[PBEsol] orthorhombic NiSi (Pnma), under biaxial strain of -1.2% in the (001) plane: maximum first-shell Ni–neighbour separation r_max = 2.672 Å, strain perpendicular to the (001) plane = 1.394 %
[LDA] monoclinic CoPS3 (C2/m): DOS within ~0.2 eV of EF = 0.410 states/eV per atom
[vdW-DF-cx] orthorhombic Pb2SbTaO6 (Pmm2): effective mass of electrons = 0.45 m_0
[PBE] SnSeTe, sheet, on the lattice of MoSeTe: average nearest-neighbour interatomic distance = 2.990 Å, distance between the outermost atomic planes = 5.098 Å, ⟨dNN⟩ (Sn site, 6-fold coordination) = 3.101 Å
[GW (G0W0 from PBE)] 2H-GaAgO2 (P63/mmc), under biaxial strain of -2.4% in the (0001) plane: calculated bandgap energy = 1.6 eV [lab value: unstrained GaAgO2 (α, delafossite, R-3m): band gap 2.38 eV]
[PET-OMAD-S (machine-learned potential)] rhombohedral ordered In0.5Ga0.5Sb0.75P0.25 (R3m), [11-20] axis strained uniaxially by +3%: atomic volume = 29 Å³/atom
[PBEsol] tetragonal VCaSrO4 (I4mm), [001] axis strained uniaxially by -0.8%: DOS within ~0.2 eV of EF = 0.329 states/eV per atom, spin polarisation in the vicinity of the Fermi level = 82.03 %, maximum local spin moment = 0.571 μ_B, elastic strain energy = 0.641 meV per atom, tension-positive uniaxial stress = -1.603 GPa
[PBEsol] monoclinic GaInNAs (Pm), [010] axis strained uniaxially by +0.5%: calculated bandgap energy = 0.0 eV
[HSE06+D3(BJ)-ATM] orthorhombic ordered Ba0.5Sr0.5HfO3 (Imm2), at 20 GPa: calculated smallest valence-to-conduction band gap at the same k-point = 5.694 eV
[WC] hexagonal GaP (P63/mmc): DOS within ~0.2 eV of EF = 0.352 states/eV per atom
[MACE-MPA-0 (machine-learned potential)] GeSb2Te4 (R3m) (remark: doubtful: it includes the strain energy of another functional's geometry): formation energy = -0.1 eV per atom [lab value: GeSb2Te4 (phase not stated): formation enthalpy -92 kJ/mol]
[r²SCAN+rVV10] BiFeTe3 (Pm-3m) (remark: doubtful): net magnetic moment μ = 0.6 μB per atom
[PBEsol] monoclinic Mo2VLa (P2/m): ⟨dNN⟩ (La site, 14-fold coordination) = 3.350 Å
[GFN1-xTB (tight binding)] W3MoS8 (P-6m2), +4.5% biaxial strain in the (0001) plane, other dimensions held: elastic strain energy = 45.99 meV per atom, ⟨σ∥⟩ (tension positive) = 8.775 GPa
[PBE] cubic In2PdLi (Fm-3m): calculated bandgap energy = 0.0 eV
[r2SCAN] chalcopyrite MgSiN2 (I-42d): calculated smallest valence-to-conduction band gap at the same k-point = 4.255 eV [lab value: MgSiN2 (Pna21): smallest direct gap 6.35 eV (film, optical transmittance)]
[LDA] hexagonal MoTaS4 (P-6m2): formation energy = -1.3 eV per atom
[PBEsol] Hf4AgZnAl6 (C2/m): DOS within ~0.4 eV of EF = 0.560 states/eV per atom
[HSE06@PBE] GaTlS2, isolated sheet (remark: doubtful): ionisation energy = 6.2 eV
[PET-OMat-S (machine-learned potential)] CoNi2Cu2 (R-3m): bulk modulus B = 173 GPa
[PET-OMat-S (machine-learned potential)] rhombohedral NiCo3Mn (R3m): atomic volume = 11 Å³/atom
[GFN1-xTB (tight binding)] WMo3S5Se3 (Pm) (remark: doubtful: it relaxed to a cell whose proportions differ from the given one's by over 8%; without LO-TO splitting): highest optical phonon frequency at Γ = 404 1/cm
[revPBE] tetragonal NiTi (P4/nmm): formation energy = -0.3 eV per atom [lab value: NiTi (B2, Pm-3m): formation enthalpy -68 kJ/mol]
[HSE06@PBE] 4H-SiC, (0001) biaxial strain, ε∥ = +1.5%, ε⊥ = 0: calculated smallest valence-to-conduction band gap at the same k-point = 4.404 eV [lab value: unstrained SiC (3C, F-43m): smallest direct gap 6.0 eV (298 K)]